Computed values

Nb6BiSb (space group Pm-3), -1.5% equibiaxial strain in (001), other strain components zero; DFT-PBEsol (remark: doubtful); electronic DOS in a window of about ±0.2 eV centered on the Fermi energy 0.434 states/eV per atom; strain energy per atom 12.05 meV per atom
SrGaGeH (space group P3m1), ε_biax = +2% in the (10-10) plane; DFT (r2SCAN) (remark: without LO-TO splitting); maximum zone-center phonon frequency (no LO-TO splitting) 1159 1/cm
cubic strontium nickel molybdate; DFT-PBEsol; atomic volume 11.9 Å³/atom [experimental value: Sr2NiMoO6 (I4/m): volume = 12.16 Å³/atom (diffraction)]
Ti4GeSi7 (space group C2), strained +1.2% in shear between [001] and [010]; DFT (r2SCAN); calculated E_g 0.00 eV
YInSc2Al2N6 (space group C2); PET-OMAD-S (machine-learned potential); atomic volume 11.1 Å³/atom
B2 AlNi, ε_biax = +1.5% in the (111) plane; DFT-PBE (remark: without LO-TO splitting); maximum zone-center phonon frequency (no LO-TO splitting) 297 1/cm
BaSrNBr (space group R3m); PET-MAD-S 1.6 (machine-learned potential); C44 24.90 GPa; ν_H 0.261; polycrystalline longitudinal sound velocity 3.921 km s⁻¹; polycrystalline shear wave velocity 2.229 km s⁻¹; Debye temperature (elastic) 246.1 K
ZrVC2 (space group P4/mmm), ε_biax = +3% in the (001) plane; DFT-PBEsol; unit-cell edge length a 3.238 Å; cell length c 4.327 Å; density ρ 6.083 g/cm³; mean distance to the closest neighbouring atom 2.163 Å; shortest center-to-vertex distance in the V coordination polyhedron 2.163 Å; largest V–ligand distance in the first coordination shell 2.290 Å